Q: What does DFT (LDA) give for sodium fluoride [I4/mmm]?
A: The atomic volume is 16.3 Å³/atom.
When NaF (Fm-3m) is measured, the volume is 12.44 Å³/atom (303 K, diffraction).

Task: estimate the r2SCAN+rVV10 result for NaIrS2 [R-3m].
Answer: atomic volume 17.5 Å³/atom

Task: estimate the DFT-r2SCAN result for Cd2GeSiAs4 [I-4] (at 3 GPa).
Answer: atomic volume 23.6 Å³/atom

Task: estimate the PET-OMAD-S (machine-learned potential) result for CdMg2SeTe2 [I-4m2].
Answer: atomic volume 31.1 Å³/atom

Task: estimate the DFT-r2SCAN result for Al5PSb4 [I-4].
Answer: atomic volume 27.4 Å³/atom

Q: What does DFT (LDA) give for Zn2Mn2S3Te [Pm]?
A: The atomic volume is 18.4 Å³/atom.

Task: estimate the DFT-HSE06 result for MgScPt [I4mm].
Answer: atomic volume 18.6 Å³/atom

Q: What does DFT-r2SCAN give for Ta3Pd2 [I4/mmm] (-2% biaxial strain in the (001) plane)?
A: The atomic volume is 16.5 Å³/atom.

Q: What does DFT-HSE06 give for La3Bi6SbAs2 [C2/m] (-0.5% biaxial strain in the (010) plane)?
A: The atomic volume is 28.6 Å³/atom.

Q: What does MS-B86bl give for HfScZnGa [F-43m]?
A: The atomic volume is 18.1 Å³/atom.

Task: estimate the DFT (LDA) result for PbHg3S2Te2 [R3m].
Answer: atomic volume 30.9 Å³/atom

Q: What does DFT-PBEsol give for Nb3Co2In3 [P-62m]?
A: The atomic volume is 16.8 Å³/atom.